Simulation summary

PBE gives MgZn2O3 (C2) (C2 order with 56% unlike pairs) a lattice constant a of 10.30 Å, a lattice constant b of 4.628 Å, a lattice constant c of 6.523 Å, a density of 4.566 g/cm³, a mean distance to the nearest neighbour of 1.991 Å and a β of the conventional cell of 108.1 °.
PBE predicts that ZrW2TiSi4 (Pm) ((001) plane strained biaxially by -0.75%) has a lattice constant a of 4.888 Å, a lattice constant b of 3.952 Å, a lattice constant c of 6.257 Å, a density of 8.506 g/cm³, a mean distance to the nearest neighbour of 2.514 Å and a shortest distance from W to its first shell of neighbours of 2.554 Å.
PBEsol predicts that In2GaP3 (P3m1) ((0001) plane strained biaxially by +0.5%) has a lattice constant a of 4.073 Å, a lattice constant c of 9.932 Å, a density of 4.566 g/cm³, a mean distance to the nearest neighbour of 2.452 Å, a shortest distance from P to its first shell of neighbours of 2.352 Å and a longest distance from P to its first shell of neighbours of 2.548 Å.
PBEsol gives Cd3S2Se (P2/m) a lattice constant a of 6.726 Å, a lattice constant b of 3.873 Å, a lattice constant c of 9.510 Å, a density of 6.439 g/cm³, a mean distance to the nearest neighbour of 2.717 Å and a β of the conventional cell of 90.00 °.
PBE predicts that Cd2SnMgO4 (Pmm2) (+1.6% biaxial strain in the (001) plane) has a lattice constant a of 3.635 Å, a lattice constant b of 7.588 Å, a lattice constant c of 4.782 Å, a density of 5.436 g/cm³, a mean distance to the nearest neighbour of 2.101 Å and a shortest distance from Sn to its first shell of neighbours of 2.198 Å.
LDA gives Sc3AlIn2N6 (C2/m) a lattice constant a of 9.954 Å, a lattice constant b of 4.442 Å, a lattice constant c of 6.289 Å, a density of 5.997 g/cm³, a mean distance to the nearest neighbour of 2.151 Å and a β of the conventional cell of 108.7 °.
PBEsol predicts that Hf3VAlSi3 (Pm) has a lattice constant a of 5.200 Å, a lattice constant b of 3.720 Å, a lattice constant c of 6.720 Å, a density of 8.915 g/cm³, a mean distance to the nearest neighbour of 2.534 Å and a β of the conventional cell of 91.48 °.
PBEsol predicts that Cd2SeTe (R-3m) (+2.4% uniaxial strain parallel to [0001]) has a lattice constant a of 4.060 Å, a lattice constant c of 20.93 Å, a density of 7.195 g/cm³, a mean distance to the nearest neighbour of 2.886 Å, a shortest distance from Cd to its first shell of neighbours of 2.848 Å and a longest distance from Cd to its first shell of neighbours of 2.999 Å.
PBE predicts that Ta3NbFe2C (Fd-3m) has a lattice constant a of 11.71 Å.
r²SCAN gives beta-MoB (Cmcm) a lattice constant a of 3.150 Å, a lattice constant b of 8.507 Å, a lattice constant c of 3.085 Å, a density of 8.580 g/cm³ and a mean distance to the nearest neighbour of 2.083 Å. In the lab, it shows a = 3.142, b = 8.496, c = 3.072 Å (on the paper's own axes) and a density of 8.4 g/cm³ (β).
r²SCAN gives Y3Sc2AlN6 (Cm) ((100) plane strained biaxially by -0.8%) a lattice constant a of 14.74 Å, a lattice constant b of 3.233 Å, a lattice constant c of 6.480 Å, a density of 5.146 g/cm³, a mean distance to the nearest neighbour of 2.205 Å and a shortest distance from Sc to its first shell of neighbours of 2.177 Å.
PBEsol predicts that La3Ti2FeO9 (P4/mmm) has a lattice constant a of 3.890 Å, a lattice constant c of 11.49 Å, a density of 6.802 g/cm³ and a mean distance to the nearest neighbour of 2.065 Å.
PBEsol predicts that MgCdSn2O6 (R3) ((0001) plane strained biaxially by -0.5%) has a lattice constant a of 5.371 Å, a lattice constant c of 14.49 Å, a density of 6.469 g/cm³, a mean distance to the nearest neighbour of 2.067 Å, a shortest distance from Mg to its first shell of neighbours of 2.077 Å and a longest distance from Mg to its first shell of neighbours of 2.192 Å.
PBEsol gives Ge3Sn2SiN8 (Pm) (+1% uniaxial strain parallel to [100]) a lattice constant a of 8.252 Å, a lattice constant b of 3.151 Å, a lattice constant c of 8.242 Å, a density of 5.274 g/cm³, a mean distance to the nearest neighbour of 1.836 Å and a shortest distance from Ge to its first shell of neighbours of 1.827 Å.
PBEsol predicts that Ga2AlP3 (P3m1) (-1.2% uniaxial strain along [1-100]) has a lattice constant a of 3.827 Å, a lattice constant c of 9.464 Å, a density of 3.560 g/cm³, a mean distance to the nearest neighbour of 2.350 Å, a shortest distance from Ga to its first shell of neighbours of 2.348 Å and a longest distance from Ga to its first shell of neighbours of 2.362 Å.
PBE gives Cs2MoNaF6 (Fm-3m) ((111) plane strained biaxially by +2.4%) a lattice constant a of 9.097 Å, a density of 4.405 g/cm³, a mean distance to the nearest neighbour of 2.342 Å, a shortest distance from Mo to its first shell of neighbours of 2.089 Å, a longest distance from Mo to its first shell of neighbours of 2.089 Å and a strain normal to the (111) plane of -1.593 %.
PBEsol predicts that Ag3AuCu2Sn2 (Amm2) (-0.75% biaxial strain in the (001) plane) has a lattice constant a of 4.562 Å, a lattice constant b of 5.874 Å, a lattice constant c of 10.06 Å, a density of 10.91 g/cm³, a mean distance to the nearest neighbour of 2.770 Å and a shortest distance from Cu to its first shell of neighbours of 2.656 Å.
PBE+D3(BJ) gives Ga5Al3Se8 (P3m1) ((0001) plane strained biaxially by +3%) a lattice constant a of 3.873 Å, a lattice constant c of 31.49 Å, a density of 4.309 g/cm³, a mean distance to the nearest neighbour of 2.493 Å, a shortest distance from Ga to its first shell of neighbours of 2.455 Å and a longest distance from Ga to its first shell of neighbours of 2.516 Å.
PBEsol predicts that YAlO3 (R-3) (at 2 GPa) has a lattice constant a of 5.195 Å, a lattice constant c of 14.23 Å, a density of 4.909 g/cm³, a mean distance to the nearest neighbour of 1.963 Å, a shortest distance from Y to its first shell of neighbours of 2.159 Å and a longest distance from Y to its first shell of neighbours of 2.360 Å. Measurements on YAlO3 (perovskite, Pnma) at ambient pressure find a density of 5.35 g/cm³ (from unit-cell volume).
PBEsol predicts that KLiBi2O6 (R32) (-2% uniaxial strain parallel to [1-100]) has a lattice constant a of 5.666 Å, a lattice constant c of 14.36 Å, a density of 6.903 g/cm³, a mean distance to the nearest neighbour of 2.137 Å, a shortest distance from Bi to its first shell of neighbours of 2.079 Å and a longest distance from Bi to its first shell of neighbours of 2.153 Å.
PBE gives InGa5N6 (R3) a lattice constant a of 5.682 Å, a lattice constant c of 15.99 Å, a density of 6.100 g/cm³ and a mean distance to the nearest neighbour of 1.984 Å.
PBEsol gives In2AlNSb2 (I-4m2) (-1% biaxial strain in the (001) plane) a lattice constant a of 4.081 Å, a lattice constant c of 18.26 Å, a density of 5.617 g/cm³, a mean distance to the nearest neighbour of 2.443 Å, a shortest distance from Al to its first shell of neighbours of 2.613 Å and a longest distance from Al to its first shell of neighbours of 2.613 Å.
PBEsol gives chalcopyrite CGSe (under an applied pressure of 2 GPa) a lattice constant a of 5.527 Å, a lattice constant c of 10.98 Å, a density of 5.766 g/cm³, a mean distance to the nearest neighbour of 2.375 Å, a shortest distance from Ga to its first shell of neighbours of 2.414 Å and a longest distance from Ga to its first shell of neighbours of 2.414 Å. As measured, CuGaSe2 (chalcopyrite, I-42d) at ambient pressure has a = 5.61, c = 11 Å (298 K) and a density of 5.56 g/cm³.
PBE+U gives Li4MgCr3O8 (R-3m) a lattice constant a of 5.904 Å and a lattice constant c of 14.43 Å.